{"formula": "La2ZrTaGe2", "sg": "Immm", "xc": "DFT-PBEsol", "DOS within ~0.2 eV of E_F [states/eV per atom]": 0.932, "G_Hill [GPa]": 29.39, "Young's modulus (Voigt–Reuss–Hill average) [GPa]": 77.53, "Poisson's ratio from the Hill-averaged bulk and shear moduli": 0.319, "polycrystalline longitudinal sound velocity [km s⁻¹]": 3.669, "transverse wave speed c_T in a polycrystalline solid [km s⁻¹]": 1.892}
{"formula": "Cu2Ni4Sn3Sb3", "sg": "R32", "xc": "PET-OMat-S (machine-learned potential)", "volume per atom [A^3/atom]": 17.9}
{"formula": "Ca₃MgCu₂", "sg": "#123", "xc": "BEEF-vdW", "remark": "without LO-TO splitting", "ω_max(Γ) [cm⁻¹]": 197}
{"formula": "ZnYSn₂", "sg": "#139", "xc": "DFT-PBEsol", "softest optical mode frequency at q = 0 (negative if unstable) [cm⁻¹]": 39.77, "phonon resistivity ρ_ph perpendicular to c at room temperature [micro-ohm cm]": 12.87, "phonon contribution to the c-axis resistivity at room temperature [micro-ohm cm]": 17.04, "electron-phonon coupling constant λ": 0.385, "electron mean free path at room temperature [nm]": 10.44}
{"formula": "RbO₂Cl", "sg": "#63", "case": "(001) biaxial strain, ε = -0.5%", "xc": "DFT-PBEsol", "volume per atom [A^3/atom]": 19.8}
{"formula": "RuAg", "sg": "#123", "xc": "DFT (LDA)", "volume per atom [A^3/atom]": 14.6}
{"formula": "Heusler FeCo₂Ge", "case": "uniaxial strain ∥ [110]: +1.2%", "xc": "DFT (LDA)", "total magnetic moment per atom [μB/atom]": 1.21, "lab value": "unstrained FeCo2Ge (Fm-3m): saturation moment per atom = 1.498 μB (polycrystal, saturation magnetization)"}
{"formula": "V2MoO8", "sg": "Cmm2", "case": "-1.5% uniaxial strain along [010]", "xc": "GW (G0W0 from HSE06)", "calculated bandgap energy [eV]": 2.76}
{"formula": "KZnP", "sg": "P63/mmc", "xc": "DFT-HSE06", "softest optical mode frequency at q = 0 (negative if unstable) [cm⁻¹]": 57.34}
{"formula": "Cs₅AuI₄", "sg": "#139", "xc": "DFT-PBEsol", "softest optical mode frequency at q = 0 (negative if unstable) [cm⁻¹]": 10.93, "mean high-frequency relative permittivity": 3.026, "static refractive index n(0) averaged over directions": 1.740, "double refraction (n_e − n_o)": -0.001}
{"formula": "LaFe₂Ge₂", "sg": "#139", "xc": "DFT-r2SCAN", "remark": "without LO-TO splitting", "ω_max(Γ) [cm⁻¹]": 317}
{"formula": "wurtz-stannite Ag₂CdSiS₄", "xc": "DFT-r2SCAN", "formation energy per atom [eV per atom]": -0.60}
{"formula": "Cs₂MgGeCl₆", "sg": "#225", "xc": "DFT-PBEsol", "remark": "without LO-TO splitting", "ω_max(Γ) [cm⁻¹]": 269}
{"formula": "FrCs₂ScF₆", "sg": "#87", "xc": "DFT-r2SCAN", "mean high-frequency relative permittivity": 2.275, "static refractive index n(0) averaged over directions": 1.508, "double refraction (n_e − n_o)": 0.013}
{"formula": "ZrTi₂ZnIn₂", "sg": "#139", "xc": "DFT-r2SCAN", "calculated bandgap energy [eV]": 0.00}
{"formula": "Tl₂SBr₃Cl₃", "sg": "#42", "xc": "DFT (LDA)", "electron effective mass m* [m₀]": 0.34}
{"formula": "In₅GaSb₆", "sg": "#157", "xc": "SCAN", "remark": "doubtful: it includes the strain energy of another functional's geometry", "formation energy per atom [eV per atom]": -0.16}
{"formula": "WC-type niobium(III) nitride", "case": "uniaxial strain ∥ [112̄0]: -3%", "xc": "PET-OMat-S (machine-learned potential)", "softest optical mode frequency at q = 0 (negative if unstable) [cm⁻¹]": 520.5}
{"formula": "In2Te5", "sg": "C2/m", "case": "+1.5% uniaxial strain along [010]", "xc": "HSE06+D3(BJ)", "calculated min. direct gap [eV]": 1.442, "strain energy E_s [meV atom⁻¹]": 1.204, "σ (uniaxial, tension positive) [GPa]": 0.808}
{"formula": "Ba3Lu2O7", "sg": "I4/mmm", "xc": "MACE-MPA-0 (machine-learned potential)", "volume per atom [A^3/atom]": 17.3}
{"formula": "molybdenum(IV) oxide", "sg": "#160", "xc": "r²SCAN+D3(BJ)", "softest optical mode frequency at q = 0 (negative if unstable) [cm⁻¹]": 480.5}
{"formula": "BaMg2SeS2", "sg": "Immm", "case": "-3% uniaxial strain along [001]", "xc": "DFT-PBEsol", "static k value": 15.5}
{"formula": "MgLaYAl", "sg": "F-43m", "xc": "MACE-MPA-0 (machine-learned potential)", "volume per atom [A^3/atom]": 27.0}
{"formula": "lutetium oxide bromide", "sg": "#129", "xc": "rVV10", "volume per atom [A^3/atom]": 20.0, "lab value": "volume = 19.73 Å³/atom (293 K, diffraction)"}